Calculated properties

Crystal; Symmetry; Case; lab value; Method; Remark; Result
Hf6CuTeSe; P-6; -; -; rMS-RPBEl; doubtful: it includes the strain energy of another functional's geometry; formation energy -0.46 eV atom⁻¹
La2LuSn2; Immm, No. 71; on the lattice of La2ScSn2; -; OFR2; -; density of states within about 0.2 eV of the Fermi energy 0.872 states/eV per atom
LiSnNO; Pmmn, No. 59; -; -; PBEsol; -; calculated min. direct gap 1.134 eV
α-tetrathiafulvalene (C6H4S4); P21/c; +0.5% biaxial strain in the (001) plane; -; HSE06+D3(BJ); doubtful; m_e* 1.33 mₑ
Ca2Ni2O5; P4/mmm; +2.4% biaxial strain in the (110) plane; -; HSE06; doubtful; calculated bandgap 0.81 eV
Li2Ba2BiSb; Imma, No. 74; +1% biaxial strain in the (001) plane; -; r2SCAN; -; "strain energy per atom 0.966 meV/atom; average of the two in-plane principal stresses (tension taken as positive) 0.584 GPa"
β-oxygen (O); -; +1% biaxial strain in the (0001) plane; -; TM; doubtful; direction-averaged hole mass m_h (harmonic mean) 4.670 mₑ
SnZrS3Te; P3m1, No. 156; -; -; PET-OMAD-S (machine-learned potential); doubtful: it includes the strain energy of another functional's geometry; formation energy -0.88 eV atom⁻¹
Ni2Sn3; P-3m1, No. 164; -; -; RPA@r2SCAN; -; formation energy -0.07 eV atom⁻¹
anticotunnite dilithium oxide; -; +3% biaxial strain in the (100) plane, other dimensions held; unstrained Li2O (Fm-3m): band gap = 8.0 eV; HSE06; -; calculated bandgap 6.83 eV
GaAl4P2As3; R3m, No. 160; +1.8% shear strain between [11-20] and [0001]; -; r2SCAN; -; calculated min. direct gap 2.008 eV
Ru3OsTe4Se4; C2/m, No. 12; -; -; HSE12s; -; calculated bandgap 0.54 eV
Sr2MgH6; P-3m1, No. 164; +1% uniaxial strain along [11-20]; -; mBEEF; doubtful; m_e* 0.45 mₑ
Mg2LaSbO6; R3; -; -; PBEsol; -; "direction-averaged hole mass m_h (harmonic mean) 2.330 mₑ; G_VRH 62.50 GPa; polycrystalline Young's modulus (Hill) 160.1 GPa; elastic constant C11 232.7 GPa; elastic constant C12 100.3 GPa"
Zr2Mo3WO16; P1, No. 1; +1% biaxial strain in the (001) plane; -; r2SCAN; -; atomic volume 13.2 Å³/atom
ZnHg3P8; C2/m, No. 12; +1.5% biaxial strain in the (100) plane; -; MS-PBEl; doubtful: a label or description may not fit the structure that was computed; density of states within about 0.4 eV of the Fermi energy 0.153 states/eV per atom
Y2TiIrSi2; P-4m2; -; -; OFR2; -; formation energy -0.92 eV atom⁻¹
Mn3Ni2IrSi6; C2/m, No. 12; -; -; HSE12s; -; calculated bandgap 0.00 eV
MgAl2Se4; I-42m, No. 121; -; -; r2SCAN; -; total energy with respect to the I-4-ordered phase 19.73 meV/atom
Cd2Zn5S7; R3m; -; -; PBEsol; -; calculated bandgap 1.44 eV
Pt5Sn2; P4/mmm, No. 123; +1% uniaxial strain along [110]; -; r2SCAN; -; atomic volume 17.6 Å³/atom
C22H12S4; P-1, No. 2; at 3 GPa; -; MS0; doubtful; direction-averaged hole mass m_h (harmonic mean) 3.101 mₑ
Fe2Ni; P-3m1, No. 164; -; -; PBEsol+SOC; -; total magnetic moment per atom 1.97 μ_B/atom
W3Ta2MoAl2; Pm, No. 6; -; -; PET-OMat-S (machine-learned potential); -; atomic volume 16.3 Å³/atom